Simulation summary

When Pb6SnSSe6 (space group R3m) is calculated with DFT (r2SCAN), the V/N is 28.7 Å^3/atom.
We ran DFT (LDA) on POF (space group P2_1) (+3.6% uniaxial strain parallel to [001]) and found that its V/N is 15.0 Å^3/atom.
We ran vdW-DF2 on GaAlCu2Y (space group I4mm) (pressure: 15 GPa) and found that its V/N is 16.1 Å^3/atom.
We ran DFT (PBEsol) on GaIn4Ti5 (space group P4/mmm) (-1.5% uniaxial strain parallel to [110]) and found that its V/N is 17.6 Å^3/atom.
When C28H18N2O2 (space group P2_1/c) (pressure: 1.5 GPa) is calculated with optPBE-vdW, the V/N is 8.8 Å^3/atom. As measured, C28H18N2O2 (P21/c) at ambient pressure has a volume of 9.75 Å³/atom (296 K, diffraction).
When C2F6Hg2O6S2 (space group P-1) (pressure: 1.5 GPa) is calculated with SevenNet-l3i5+D3(BJ) (machine-learned potential), the V/N is 13.7 Å^3/atom. When C2F6Hg2O6S2 (P-1) at ambient pressure is measured, the volume is 15.53 Å³/atom (diffraction).
When monoclinic HfO2 is calculated with DFT (r2SCAN), the V/N is 11.4 Å^3/atom. Experiment gives it a volume of 11.53 Å³/atom (diffraction).
We ran rev-vdW-DF2 on P4Te3 (space group R-3m) and found that its V/N is 22.6 Å^3/atom.
When Ni2PtCoSi4 (space group I4mm) is calculated with DFT (PBEsol), the V/N is 11.9 Å^3/atom.
When Pd8Hf (space group I4/mmm) (+1% uniaxial strain parallel to [001]) is calculated with r2SCAN+SOC, the V/N is 15.3 Å^3/atom.
We ran rVV10 on Pt2VSnSe8 (space group P2/m) and found that its V/N is 23.1 Å^3/atom.
We ran DFT (r2SCAN) on InKTe (space group Cmcm) and found that its V/N is 36.9 Å^3/atom.
We ran r2SCAN+D3(BJ) on GaSH (space group Amm2) and found that its V/N is 18.9 Å^3/atom.
When Cu4Ca3Sr (space group P3m1) (+1% uniaxial strain parallel to [1-100]) is calculated with DFT (PBEsol), the V/N is 26.8 Å^3/atom.
When PdRbCsSi2 (space group P3m1) is calculated with HSE12, the V/N is 43.6 Å^3/atom.
We ran hybrid DFT (HSE06) on chalcopyrite ZnSiAs2 (+3.6% uniaxial strain parallel to [001]) and found that its V/N is 21.9 Å^3/atom.